Li3ScF6 [C2] was studied in DFT-r2SCAN, where its V/N equals 11 Å3/atom.
Within r²SCANh, NaYCl4 [P2/c] is found to have a V/N of 27 Å3/atom.
AuTl5Te2 [I4/mcm] (no spin) was studied in DFT-r2SCAN, where its V/N equals 32 Å3/atom.
Within DFT-r2SCAN, trigonal Sc$_2$Pt$_5$In$_4$ [No. 164] is found to have a V/N of 19 Å3/atom.
rhombohedral Co$_7$O$_{12}$ [No. 146] was studied in r²SCAN+rVV10, where its V/N equals 9 Å3/atom.
Within DFT-r2SCAN, trigonal Mn$_2$TlSbTe [No. 156] is found to have a V/N of 30 Å3/atom.
Measurements on Pd2Ga (Pnma) find a volume of 14.43 Å³/atom (295 K, diffraction). hexagonal Pd$_2$Ga [No. 189] was studied in DFT-PBE, where its V/N equals 15 Å3/atom.
Within r²SCAN+rVV10, rhombohedral Pb$_2$FeWO$_6$ [No. 148] is found to have a V/N of 13 Å3/atom.
Within DFT-r2SCAN, orthorhombic NdMg$_5$PdPt$_2$ [No. 38] is found to have a V/N of 20 Å3/atom.
As measured, ScNi (Pm-3m) has a volume of 15.94 Å³/atom (diffraction). Within DFT-r2SCAN, orthorhombic ScNi [No. 62] is found to have a V/N of 16 Å3/atom.
monoclinic CuPdF$_6$ [No. 5] was studied in DFT-r2SCAN, where its V/N equals 11 Å3/atom.
orthorhombic KNa$_3$HgTe$_3$ [No. 25] was studied in DFT-r2SCAN, where its V/N equals 34 Å3/atom.
tetragonal Ni$_2$CoAl [No. 123] was studied in DFT-r2SCAN, where its V/N equals 11 Å3/atom.
Within DFT-r2SCAN, tetragonal Ba$_2$(O$_2$)F$_2$ [No. 109] is found to have a V/N of 18 Å3/atom.
Within DFT-HSE06, B2C [P4/mbm] is found to have a V/N of 10 Å3/atom.
Within DFT-r2SCAN, orthorhombic La$_4$Au$_3$Zn$_4$Si$_3$ [No. 38] is found to have a V/N of 22 Å3/atom.
Experimentally, HBO2 (P21/c) has a volume of 8.87 Å³/atom (diffraction). Within DFT-r2SCAN, HBO2 [R3] is found to have a V/N of 7 Å3/atom.
Within DFT-r2SCAN, hexagonal LiSnAs [No. 186] is found to have a V/N of 24 Å3/atom.
tetragonal Lu$_2$RhIn$_8$ [No. 123] was studied in DFT-r2SCAN, where its V/N equals 23 Å3/atom.
Ta3As2Te2 [R-3m] was studied in DFT-r2SCAN, where its V/N equals 22 Å3/atom.
Within DFT-r2SCAN, orthorhombic UO$_2$Cl [No. 63] is found to have a V/N of 20 Å3/atom.
Within DFT-r2SCAN, monoclinic CsNaCdO$_2$ [No. 15] is found to have a V/N of 19 Å3/atom.
Within r²SCAN+U, rhombohedral ZnMoF$_6$ [No. 148] is found to have a V/N of 13 Å3/atom.
As measured, FeBr2 (P-3m1) has a volume of 25.63 Å³/atom (293 K, diffraction). Within r²SCAN+U, monoclinic FeBr$_2$ [No. 12] is found to have a V/N of 27 Å3/atom.